Simulation summary

orthorhombic Li2MnSeTe (I212121) | r2SCAN | cell volume per atom 23.5 Å3/atom
monoclinic RhTe4 (P21/c) | r2SCAN+rVV10 | magnetic moment 0.00 μB per atom
rhombohedral Cl3W (R-3) | r2SCAN+U+rVV10 | theoretical direct band gap 4.19 eV
tetragonal CsInTe2 (I4/mcm) | PBE | cell volume per atom 41.9 Å3/atom [experimental value: CsInTe2 (C2/c): volume 42.56 Å³/atom (293 K, diffraction)]
tetragonal Cl4Fr2Pd (I4/mmm) | HSE06 with spin-orbit coupling | theoretical energy gap 3.47 eV
BaCaMn2O6 (P31c) | r2SCAN | crystallographic density Dx 5.31 g/cm^3 | energy of cohesion 5.32 eV per atom
cubic AlF3He (Pm-3m), gap: HSE06, wavelength: 157, thickness: 500 | an independent-particle absorption spectrum (r2SCAN+rVV10, shifted to HSE06's gap) | Abbe value 165.7
trigonal NNiSr8 (P-3m1) | r2SCAN | cell volume per atom 41.8 Å3/atom
cubic CsPRb2 (Fm-3m) | r2SCAN+rVV10 | cell volume per atom 35.9 Å3/atom
tetragonal Cr2F6K (I-4m2) | r2SCAN+U | cell volume per atom 14.1 Å3/atom
rhombohedral GeH3Rb (R3m) | HSE06 | theoretical energy gap 2.61 eV
trigonal CaOSZn (P3m1) | r2SCANh | theoretical energy gap 3.97 eV [experimental value: CaOSZn (P63mc): optical gap 4.5 eV (the peak of the host exciton's band, not its onset, at 10 K, by luminescence excitation spectroscopy, on a powder)]
tetragonal IrMn2Pt (I4/mmm) | r2SCAN | magnetic moment 0.00 μB per atom
orthorhombic FeNaSe2 (Pna21) | r2SCAN | crystallographic density Dx 3.71 g/cm^3 | energy relative to competing phases 22 meV/atom | energy of cohesion 3.47 eV per atom
triclinic Cs3FeMnS4 (P1) | PBE | enthalpy of formation -0.98 eV per atom
rhombohedral Ni3O6Te (R-3), gap: HSE06, wavelength: 589, thickness: 500 | an independent-particle absorption spectrum (r2SCAN+U, shifted to HSE06's gap) | theoretical offset of the absorption edge above Eg 0.74 eV | real part of the complex refractive index at 589 nm 2.07 | 589 nm birefringence 0.093
RbNa2AuS2 (C2/c) | HSE06 | cell volume per atom 27.2 Å3/atom
cubic BaKMo2O6 (F-43m) | r2SCAN+U | theoretical energy gap 0.50 eV
triclinic Al4BiSe5 (P1) | r2SCAN+rVV10 | cell volume per atom 25.9 Å3/atom
hexagonal RhSnZr (P-62m) | r2SCAN, from the Fermi surface | average plasma frequency ωp 2.68 eV
AcMoO3 (R-3c) | r2SCAN linear response | energy width of the spin-wave dispersion from a linear-response (LR) calculation 192 meV | paramagnetic Curie temperature θp from linear-response theory -849 K | magnon velocity from linear response 70.0 km s⁻¹
rhombohedral Hg2I6Ti (R-3) | vdW-DF3-opt2 | crystallographic density Dx 6.30 g/cm^3
monoclinic BeP4SiSr3 (C2) | r2SCAN | cell volume per atom 23.4 Å3/atom
rhombohedral CrI4K (R-3) | PBE | cell volume per atom 39.8 Å3/atom